First-principles data

Crystal; Symmetry; System; Theory; Remark; Result; experimental value
Y4ZnP4O; P-43m; N substituting for O, 1 in 4; SevenNet-0+D3(BJ) (machine-learned potential); -; substitution energy 3.91 eV; -
indium aluminum sulfide (InAlS3); R3c; Sb on the S site, 1/18 substitution; PET-OMat-S+D3(BJ) (machine-learned potential); -; substitution energy 2.88 eV; -
BiSeI; Pnma; -; LDA; -; atomic volume 31.2 A^3/atom; volume = 32.34 Å³/atom (293 K, diffraction)
Pb4SnSe3Te2; R3m; -; MACE-MPA-0 (machine-learned potential); without LO-TO splitting; highest optical phonon frequency at Γ 152 1/cm; -
Be2Al3GaO8; Pm; Cd substituting for Al (site 2 of 3), 1 in 9; PBE; -; "total magnetic moment per cell 1 Bohr magnetons; largest single-site spin moment (m_max) 0.436 Bohr magnetons"; -
TiNb2CN2; Imm2; (010) surface, 8.7 Å film; optB88-vdW; doubtful: it includes the strain energy of another functional's geometry; surface energy γ 1.68 J m-2; -
ordered InAs0.75Sb0.25; Amm2; Sn on the As site (site 2 of 2), 16.7% Sn substitution; r2SCAN+rVV10; -; theoretical electronic gap between occupied and empty levels 0.000 eV; -
ordered GaSe0.625S0.375; P3m1; neutral Se antisite on the S site (site 1 of 3), supercell size: 48 atoms, reference: pure elements; rVV10; -; formation energy E_f 0.31 eV; -
CaZn2AsSb; P3m1; -; MACE-MPA-0 (machine-learned potential); -; bulk elastic modulus 48 GPa; -
Ti2V2CN; C2/m; (100) surface, 3.4 Å film; r²SCAN; doubtful: it includes the strain energy of another functional's geometry; surface energy γ 2.62 J m-2; -
manganese nickel titanium oxide (Mn3NiTi2O8); R-3m; -; SevenNet-0 (machine-learned potential); not the ground state; "S-wave velocity of the polycrystalline material 3.198 km/s; Debye characteristic temperature from elastic data 473.1 K"; -
bismuth niobium vanadium oxide (Bi2NbVO8); I-4m2; -; LAK; -; "direction-averaged hole mass mh (harmonic mean) 0.789 mₑ; energy of mixing ΔE_mix (reference states: BiVO4 and BiNbO4, both in space group I41/amd) 2.142 meV atom⁻¹"; -